* IrPt3Al4 (space group Pm): PET-OMat-S (machine-learned potential) average volume per atom 15 Å3/atom
* cubic Mn1 Te2 (space group #205): GGA-PBE average volume per atom 25 Å3/atom [experiment: volume = 27.89 Å³/atom (diffraction)]
* orthorhombic Al1 As6 Ga5 (space group #21), ε_biax = +1% in the (001) plane: MACE-MPA-0 (machine-learned potential) average volume per atom 24 Å3/atom
* perovskite KCoF3: GGA-PBEsol average volume per atom 13 Å3/atom [experiment: volume = 13.49 Å³/atom (diffraction)]
* ScInN2 (space group P3m1): GGA-PBE average volume per atom 15 Å3/atom
* monoclinic As2 Nb3 P2 Ta1 (space group #8), ε_biax = -0.5% in the (001) plane: GGA-PBEsol average volume per atom 16 Å3/atom
* rhombohedral Li1 Na1 O6 Ta2 (space group #146), ε_biax = -2% in the (10-10) plane: SevenNet-l3i5 (machine-learned potential) average volume per atom 11 Å3/atom
* luzonite-type In0.25Ga0.75P: PET-OMAD-S (machine-learned potential) average volume per atom 21 Å3/atom
* cubic Ag1 Zr3 (space group #221): MACE-MPA-0 (machine-learned potential) average volume per atom 21 Å3/atom [experiment: Ag1 Zr3 (P4/mmm): volume = 20.78 Å³/atom (diffraction)]
* rhombohedral Ca1 Ni4 S8 (space group #166): PET-OMat-S (machine-learned potential) (remark: not the ground state) average volume per atom 20 Å3/atom
* NbW4C5 (space group P-6m2): MACE-MPA-0 (machine-learned potential) average volume per atom 10 Å3/atom
* monoclinic ordered Ge2.5Sn0.5N4 (space group #6), ε_biax = -0.5% in the (100) plane: GGA-PBE average volume per atom 13 Å3/atom
* BaSrHfZrO6 (space group P2/m), at 8 GPa: r²SCAN average volume per atom 14 Å3/atom
* tetragonal Cd1 O2 Sn1 (space group #99): DFT-LDA average volume per atom 16 Å3/atom
* monoclinic O6 Se2 Ti1 (space group #14), ε_biax = +3% in the (100) plane: SevenNet-0 (machine-learned potential) average volume per atom 16 Å3/atom [experiment: unstrained O6 Se2 Ti1 (P21/c): volume = 13.75 Å³/atom (diffraction)]
* orthorhombic N2 V1 W1 (space group #25), -1.6% axial strain in the [001] direction: r²SCAN average volume per atom 9 Å3/atom
* InGaAl2P4 (space group P3m1): MACE-MPA-0 (machine-learned potential) average volume per atom 22 Å3/atom
* B4NPAs2 (space group P-42m): GFN1-xTB (tight binding) average volume per atom 11 Å3/atom
* orthorhombic Ge1 Nb2 Si2 Zr1 (space group #65), under 15 GPa pressure: GGA-PBE average volume per atom 15 Å3/atom
* monoclinic Ge2 Ir1 Ni3 Si2 (space group #6), ε_biax = +3% in the (100) plane: GGA-PBEsol average volume per atom 14 Å3/atom
* Pt2GeSi (space group Pmn21), -1.5% uniaxial strain along [010]: GGA-PBEsol average volume per atom 15 Å3/atom
* tetragonal Ba1 Ca1 O6 Zr2 (space group #123): GGA-PBEsol average volume per atom 14 Å3/atom
* trigonal Sn1 Ti1 (space group #164): PET-OMat-S (machine-learned potential) average volume per atom 24 Å3/atom
* GaB2N3 (space group P3m1): GGA-PBEsol average volume per atom 8 Å3/atom